Computed values

PBEsol run on D03-ordered triiron aluminide, biaxially strained by +3.6% in the (111) plane, cell otherwise fixed finished: lowest optical phonon frequency at Γ (imaginary shown as negative) = 170.5 cm-1
r2SCAN run on B2NSb in R3m finished: V/N = 12.2 Å³ per atom
r2SCAN run on ordered In0.5Ga0.5As in Cm finished: theoretical density = 5.453 g/cm3, average nearest-neighbor distance ⟨d_NN⟩ = 2.499 Å, unit-cell parameter a = 7.188 Å, b-axis length = 12.45 Å, lattice parameter c = 6.826 Å, lattice angle β of the conventional cell = 90.01 °
LDA run on Zr3AuZn2 in P4mm finished: V/N = 17.9 Å³ per atom
PET-MAD-S 1.6 (machine-learned potential) run on BaAuSn in P6_3/mmc, biaxially strained by +1.5% in the (11-20) plane, cell otherwise fixed finished: E_strain = 4.258 meV per atom, mean in-plane stress (negative in compression) = 1.345 GPa
MACE-MPA-0 (machine-learned potential) run on ordered Hg0.2Zn0.8Te in R3m (remark: without LO-TO splitting) finished: top zone-centre optical mode = 178 cm-1
DSH run on TiGeO4 in Cmmm, under uniaxial strain of -0.75% in the [001] direction finished: theoretical lowest direct band-gap energy E_dir = 3.767 eV
r2SCAN run on Cs2MgCl4 in I4/mmm finished: V/N = 31.5 Å³ per atom [experiment: Cs2MgCl4 (Pnma): volume = 34.72 Å³/atom (diffraction)]